DFT results

- RhCoAl2 [P4/mmm], Pd substituting for Rh, 12.5% Pd: DFT-r2SCAN N(E) within ~0.4 eV of EF 0.273 states/eV per atom, spin polarisation near the Fermi level 42.87 %, total magnetization of the cell 3.586 μB, highest spin magnetic moment among all atomic sites 0.794 μB
- GaBAs2 [P-4m2]: DFT-PBE unit cell dimension a 3.696 Å, c-axis lattice parameter 5.446 Å
- trigonal In₄Te₂SeS [P3m1], antimony on the selenium site, substitution level 1/4: PBE+D3(BJ) unit cell dimension a 4.183 Å, c-axis lattice parameter 16.79 Å, ⟨d⟩ from the doped site to its 3 NNs 2.790 Å, relative change in mean atomic volume 0.646 %
- tetragonal Nb₄CrN₅(110) [I4/mmm], slab thickness = 8.6 Å: DFT-PBEsol (remark: not the ground state) average distance from each atom to its closest neighbor 2.100 Å, film thickness measured between the outermost atomic centers 6.928 Å, closest atom–atom distance 2.017 Å
- YScGaN3 [P3m1], Zn substituting for Ga, 1 in 4: DFT-PBEsol unit cell dimension a 3.247 Å, c-axis lattice parameter 7.658 Å, ⟨d⟩ from the doped site to its 6 NNs 2.251 Å, relative change in mean atomic volume 0.470 %
- zinc-blende SiGe(110), 5.9 Å slab, dangling bonds saturated with H: DFT (LDA) ionization potential (IP) 4.81 eV
- AlB5O [C2/m]: DFT-PBEsol hole eff. mass (directional harmonic avg.) 0.364 m0, B₆O–Al₆O mixing energy (R3̄m endmembers as reference) 152.3 meV/atom
- BeCl2 [P-3m1], sheet, 3 layers: optB88-vdW electron affinity χ 1.95 eV
- LaCuOSe [P4/nmm], (100) surface, 8.0 Å film: DFT-PBEsol ionization potential (IP) 3.66 eV
- tetragonal Ga₄P₂SbAs [I4̄]: r2SCAN+D3(BJ)-ATM (remark: doubtful) mean electronic dielectric constant ε∞ 11.28, long-wavelength index of refraction (isotropic average) 3.358
- triclinic MoTe₄Br [P1̄], antimony on the tellurium site (site 1 of 4), substitution level 1/16: DFT (LDA) (remark: doubtful: it includes the strain energy of another functional's geometry) ΔE_sub 0.77 eV
- orthorhombic silicon carbide [Imm2]: DFT-PBEsol atomic volume 10.9 Å³/atom [measured: SiC (R3m): volume = 10.36 Å³/atom (diffraction)]